Computed values

Within DFT-r2SCAN, trigonal Cs2Nb7O18 in P-3m1 (remark: the magnetic order is undecided) is found to have a maximum atomic magnetic moment μ_max of 0.08 μ_B, a net magnetization of 0.01 T and an absolute value of the spin polarization at EF of 25 %.
Gd2Ti2O7 pyrochlore was studied in DFT-r2SCAN, where its maximum atomic magnetic moment μ_max equals 6.82 μ_B, its net magnetization equals 0.00 T and its energy gain of the FM state over the most stable alternative spin configuration equals -3 meV per magnetic atom. Experimentally, it has an ordered moment of 6.7 μB (for Gd, give or take 0.1, the largest, on the ordered three quarters of sites, at 0.03 K, by neutron diffraction, on a powder).
Within r²SCAN+U, BaFeO4 in Pnma is found to have a maximum atomic magnetic moment μ_max of 1.43 μ_B, a net magnetization of 0.00 T and an energy gain of the FM state over the most stable alternative spin configuration of -5 meV per magnetic atom.
Within r²SCAN+U, orthorhombic Ba4Sr2Mg2MnTiMo2O18 in Immm is found to have a maximum atomic magnetic moment μ_max of 2.59 μ_B, a net magnetization of 0.00 T and an energy gain of the FM state over the most stable alternative spin configuration of -3 meV per magnetic atom.
triclinic EuLu6ZrMo12O48 in P1 was studied in DFT-r2SCAN (remark: the magnetic order is undecided), where its maximum atomic magnetic moment μ_max equals 6.47 μ_B, its net magnetization equals 0.06 T and its energy gain of the FM state over the most stable alternative spin configuration equals 0.0 meV per magnetic atom.
monoclinic Ti3O5 in C2/m was studied in DFT-HSE06, where its maximum atomic magnetic moment μ_max equals 0.59 μ_B and its net magnetization equals 0.00 T.
Within r²SCAN+U, tetragonal KMoO(PO4)Cl in P4/nmm is found to have a maximum atomic magnetic moment μ_max of 0.42 μ_B, a net magnetization of 0.00 T and an energy gain of the FM state over the most stable alternative spin configuration of -2 meV per magnetic atom. Measurements on KMoO(PO4)Cl (C2/m) find an ordered moment of 0.54 μB (for Mo, 1.5 K, neutron powder diffraction).
rhombohedral Ir3S8 in R-3 was studied in DFT-r2SCAN, where its maximum atomic magnetic moment μ_max equals 0.22 μ_B, its net magnetization equals 0.00 T and its energy gain of the FM state over the most stable alternative spin configuration equals -17 meV per magnetic atom.
hexagonal CeNi2Zn3 in P6/mmm was studied in DFT-r2SCAN, where its maximum atomic magnetic moment μ_max equals 0.89 μ_B, its net magnetization equals 0.00 T, its absolute value of the spin polarization at EF equals 0.00 % and its energy gain of the FM state over the most stable alternative spin configuration equals -5 meV per magnetic atom.
rhombohedral NiAl2GeO6 in R3 was studied in r²SCAN+U (remark: the magnetic order is undecided), where its maximum atomic magnetic moment μ_max equals 1.68 μ_B, its net magnetization equals 0.26 T and its energy gain of the FM state over the most stable alternative spin configuration equals -0.2 meV per magnetic atom.
monoclinic CaFe5O9 in P2_1/c was studied in r²SCAN+U, where its maximum atomic magnetic moment μ_max equals 3.89 μ_B, its net magnetization equals 0.00 T and its energy gain of the FM state over the most stable alternative spin configuration equals -181 meV per magnetic atom.
Within r²SCAN+U, monoclinic Li2VO3 in C2/m is found to have a maximum atomic magnetic moment μ_max of 0.78 μ_B, a net magnetization of 0.00 T and an energy gain of the FM state over the most stable alternative spin configuration of -9 meV per magnetic atom.
Gd2RhAg in P4/mmm was studied in DFT-r2SCAN (remark: the magnetic order is undecided), where its maximum atomic magnetic moment μ_max equals 7.11 μ_B, its net magnetization equals 0.00 T, its absolute value of the spin polarization at EF equals 0.00 % and its energy gain of the FM state over the most stable alternative spin configuration equals 0.0 meV per magnetic atom.
Within DFT-r2SCAN, orthorhombic Cm3TaO7 in Pnma is found to have a maximum atomic magnetic moment μ_max of 6.43 μ_B, a net magnetization of 0.00 T and an energy gain of the FM state over the most stable alternative spin configuration of -21 meV per magnetic atom.
cubic NaCu3Pt4O12 in Im-3 was studied in DFT-r2SCAN (remark: the magnetic order is undecided), where its maximum atomic magnetic moment μ_max equals 0.42 μ_B, its net magnetization equals 0.00 T, its absolute value of the spin polarization at EF equals 0.00 % and its energy gain of the FM state over the most stable alternative spin configuration equals -1.5 meV per magnetic atom.
Within DFT-r2SCAN, rhombohedral Ni3CoTe8 in R-3 is found to have a maximum atomic magnetic moment μ_max of 1.04 μ_B, a net magnetization of 0.01 T, an absolute value of the spin polarization at EF of 39 % and an energy gain of the FM state over the most stable alternative spin configuration of -31 meV per magnetic atom.
tetragonal NbMnSb in P4/nmm was studied in DFT-r2SCAN, where its maximum atomic magnetic moment μ_max equals 4.05 μ_B, its net magnetization equals 0.00 T, its absolute value of the spin polarization at EF equals 0.00 % and its energy gain of the FM state over the most stable alternative spin configuration equals -89.8 meV per magnetic atom.
Within DFT-r2SCAN, orthorhombic CoNi9 in Cmcm is found to have a maximum atomic magnetic moment μ_max of 2.00 μ_B, a net magnetization of 0.93 T, an absolute value of the spin polarization at EF of 73 % and an energy gain of the FM state over the most stable alternative spin configuration of 36 meV per magnetic atom. In the lab, Co0.1Ni0.9 (alloy, fcc, Fm-3m) shows a saturation moment per atom of 0.712 μB (298 K).
Within DFT-r2SCAN, tetragonal Cd4Ti8N7 in P4mm (remark: the magnetic order is undecided) is found to have a maximum atomic magnetic moment μ_max of 0.18 μ_B, a net magnetization of 0.02 T, an absolute value of the spin polarization at EF of 5 % and an energy gain of the FM state over the most stable alternative spin configuration of 0.0 meV per magnetic atom.
Within DFT-r2SCAN, Ni7CoNSe15 in Cm is found to have a maximum atomic magnetic moment μ_max of 1.28 μ_B, a net magnetization of 0.00 T and an absolute value of the spin polarization at EF of 0.00 %.
orthorhombic MnTiN2 in Pna2_1 was studied in DFT-r2SCAN, where its maximum atomic magnetic moment μ_max equals 3.73 μ_B, its net magnetization equals 0.00 T and its energy gain of the FM state over the most stable alternative spin configuration equals -196 meV per magnetic atom.
Sc3Hf3C5 in C2/m was studied in DFT-r2SCAN (remark: the magnetic order is undecided), where its maximum atomic magnetic moment μ_max equals 0.03 μ_B, its net magnetization equals 0.07 T and its absolute value of the spin polarization at EF equals 14 %.
tetragonal Mn4Pd in I4/m was studied in DFT-r2SCAN, where its maximum atomic magnetic moment μ_max equals 3.92 μ_B, its net magnetization equals 0.00 T, its absolute value of the spin polarization at EF equals 0.00 % and its energy gain of the FM state over the most stable alternative spin configuration equals -263 meV per magnetic atom.
orthorhombic Ag8Ta7PoF48 in Cmmm was studied in DFT-r2SCAN (remark: the magnetic order is undecided), where its maximum atomic magnetic moment μ_max equals 0.11 μ_B and its net magnetization equals 0.01 T.
Within DFT-r2SCAN, tetragonal CrMn4Si2 in P4/nmm is found to have a maximum atomic magnetic moment μ_max of 3.65 μ_B, a net magnetization of 0.00 T and an absolute value of the spin polarization at EF of 0.00 %.
Within DFT-r2SCAN, tetragonal TaV4W17SnAs in I4mm (remark: the magnetic order is undecided) is found to have a maximum atomic magnetic moment μ_max of 0.32 μ_B, a net magnetization of 0.01 T, an absolute value of the spin polarization at EF of 3 % and an energy gain of the FM state over the most stable alternative spin configuration of 0.0 meV per magnetic atom.
rhombohedral Zn16Hf15WO48 in R3 was studied in DFT-HSE06 (remark: the magnetic order is undecided), where its maximum atomic magnetic moment μ_max equals 0.94 μ_B and its net magnetization equals 0.03 T.
Within DFT-r2SCAN, monoclinic Fe3Pd4 in C2/m is found to have a maximum atomic magnetic moment μ_max of 3.29 μ_B, a net magnetization of 1.26 T, an absolute value of the spin polarization at EF of 55 % and an energy gain of the FM state over the most stable alternative spin configuration of 20 meV per magnetic atom.
monoclinic Cu2Ge3O8 in C2/m was studied in r²SCAN+U+rVV10, where its maximum atomic magnetic moment μ_max equals 0.73 μ_B, its net magnetization equals 0.00 T and its energy gain of the FM state over the most stable alternative spin configuration equals -3 meV per magnetic atom.
rhombohedral AuCrS2 in R-3m was studied in r²SCAN+rVV10, where its maximum atomic magnetic moment μ_max equals 2.72 μ_B, its net magnetization equals 0.00 T and its energy gain of the FM state over the most stable alternative spin configuration equals -6 meV per magnetic atom.
Within DFT-r2SCAN, tetragonal Mn4TiN5 in I4/mmm is found to have a maximum atomic magnetic moment μ_max of 3.37 μ_B, a net magnetization of 0.00 T, an absolute value of the spin polarization at EF of 0.00 % and an energy gain of the FM state over the most stable alternative spin configuration of -94 meV per magnetic atom.
tetragonal Ti5Os2O2 in P4/mmm was studied in DFT-r2SCAN, where its maximum atomic magnetic moment μ_max equals 0.78 μ_B and its energy gain of the FM state over the most stable alternative spin configuration equals -120 meV per magnetic atom.